Q: What does DFT-PBEsol give for a (0001)-oriented surface of corundum-type In2S3 (11.9 Å film)?
A: The theoretical band gap is 0.9 eV.
Experimentally, bulk In2S3 (β, I41/amd) has a band gap of 2.0 eV (direct).

Q: What does DFT-HSE06 give for a freestanding sheet of monoclinic Sb2SSeTe [No. 11] (2 layers)?
A: The theoretical band gap is 0.7 eV.

Task: estimate the DFT (LDA) result for tetragonal ordered Si0.25Ge0.75O2 [No. 115].
Answer: theoretical band gap 3.2 eV

Task: estimate the DFT-HSE06 result for CuPt-ordered In0.5Ga0.5As.
Answer: theoretical band gap 0.5 eV
As measured, In0.5Ga0.5As (alloy) has a band gap of 0.8 eV (polycrystal, 100 K, direct, n = 5e16 to 2.5e18 cm-3, photoconductivity).

Task: estimate the DFT (LDA) result for a (111) film of Mg3Lu (about 10 Å thick, with Sc for the outermost Lu).
Answer: theoretical band gap 0.0 eV

Task: estimate the DFT-PBEsol result for trigonal Ga2SiTe [No. 156].
Answer: theoretical band gap 0.0 eV

Task: estimate the DFT-PBE result for the (10-11) surface of RuIr [R-3m] (7.0 Å film).
Answer: theoretical band gap 0.0 eV

Task: estimate the PBE+D3(BJ) result for a sheet of SnSSe [C2/m] (2 layers).
Answer: theoretical band gap 0.9 eV
Experiment gives SnSSe (alloy, P-3m1) a band gap of 1.59 eV (nanostructure, diffuse reflectance).

Task: estimate the DFT-HSE06 result for cubic double perovskite Ba2ScTaO6.
Answer: theoretical band gap 4.6 eV
In experiments on it, the band gap is 4.66 eV (powder, diffuse reflectance).

Task: estimate the DFT-PBEsol result for V2CP MAX phase [P63/mmc].
Answer: theoretical band gap 0.0 eV

Q: What does DFT-PBEsol give for tetragonal HfZrTi2O8 [No. 82]?
A: The theoretical band gap is 3.2 eV.

Q: What does TPSS give for a (100)-oriented surface of orthorhombic CsCNS [No. 62] (4.1 Å film)?
A: The theoretical band gap is 4.5 eV.

Task: estimate the HSE06@PBE result for rhombohedral NaSbSSe [No. 160].
Answer: theoretical band gap 1.4 eV

Q: What does HSE06@PBE give for rhombohedral Rb4MoSe3S [No. 160] (remark: doubtful: the k-points may have missed a band edge, or a crossing of bands)?
A: The theoretical band gap is 1.4 eV.

Q: What does DFT-r2SCAN give for cubic Cu7AuAg4Sn4 [No. 215]?
A: The theoretical band gap is 0.0 eV.

Task: estimate the HSE06@PBE result for a (110)-oriented surface of cubic ZnSe (15.9 Å film).
Answer: theoretical band gap 2.6 eV
Experiment gives bulk ZnSe (cubic, F-43m) a band gap of 2.8 eV.

Task: estimate the HSEsol result for a freestanding sheet of monoclinic BiSbSe2Te [No. 12] (2 layers).
Answer: theoretical band gap 0.8 eV
As measured, bulk BiSbSe2Te (alloy, R-3m) has a band gap of 0.26 eV (5 K, onset of infrared transmittance).

Task: estimate the DFT-PBEsol result for a (010)-oriented surface of orthorhombic AlBN2 [No. 26] (20.1 Å film).
Answer: theoretical band gap 2.2 eV

Task: estimate the DFT-PBE result for a (11-20)-oriented surface of rhombohedral GaAlPSb [No. 160] (4.2 Å film).
Answer: theoretical band gap 1.7 eV

Task: estimate the DFT-r2SCAN result for tetragonal ZrGeTe [No. 129] (remark: doubtful: so small a gap may close between the k-points).
Answer: theoretical band gap 0.0 eV
Experiment gives ZrGeTe (P4/nmm) a band gap of 0 eV (tetragonal ZrSiS-type (PbFCl-type), metallic, no gap).

Q: What does PBE0 give for monoclinic Y2LaScSi4O14 [No. 5]?
A: The theoretical band gap is 7.4 eV.

Task: estimate the HSE06@PBE result for cubic ordered CaTe0.75Se0.25 [No. 221].
Answer: theoretical band gap 2.5 eV

Q: What does DFT-PBE give for a (001)-oriented surface of AuCd-type MoIr (9.7 Å film)?
A: The theoretical band gap is 0.0 eV.
Experiment gives bulk MoIr (Pmma) a band gap of 0 eV (a metal, no gap).

Task: estimate the DFT-PBEsol result for a (100)-oriented surface of monoclinic ZrTiGeSi3 [No. 5] (6.5 Å film).
Answer: theoretical band gap 0.0 eV

Q: What does DFT-HSE06 give for tetragonal Li2ZrSiO5 [No. 129]?
A: The theoretical band gap is 6.6 eV.

Task: estimate the HSE06@PBE result for a (010)-oriented surface of monoclinic ordered Ge0.5Si0.5O2 [No. 14] (4.4 Å film).
Answer: theoretical band gap 4.8 eV

Q: What does DFT-PBE give for a (001)-oriented surface of monoclinic Ir2SbAsS2 [No. 4] (5.9 Å film)?
A: The theoretical band gap is 0.4 eV.

Q: What does r2SCAN+rVV10 give for a (001)-oriented surface of rocksalt PbTe [No. 225] (13.1 Å film)?
A: The theoretical band gap is 1.4 eV.
Experimentally, bulk PbTe (Fm-3m) has a band gap of 0.32 eV (298 K).

Task: estimate the HSE06@PBE result for monoclinic Hf2S3O [No. 4].
Answer: theoretical band gap 2.3 eV

Q: What does revPBE give for tetragonal ordered In0.5Ga0.5N [No. 115]?
A: The theoretical band gap is 0.5 eV.
Measurements on In0.5Ga0.5N (alloy, wurtzite, P63mc) find a band gap of 1.75 eV (film, 295 K, optical absorption).

Q: What does DFT-HSE06 give for a (11-20)-oriented surface of trigonal Li2SnN2 [No. 164] (4.9 Å film)?
A: The theoretical band gap is 1.5 eV.

Q: What does HSE06+D3(BJ) give for trigonal ordered Al0.5In0.5N [No. 156]?
A: The theoretical band gap is 2.0 eV.
Measurements on Al0.5In0.5N (alloy, wurtzite, P63mc) find an optical gap of 2.56 eV (film, sputtered on sapphire, degenerate n-type 10^20-10^21 cm-3, Burstein-Moss shifted).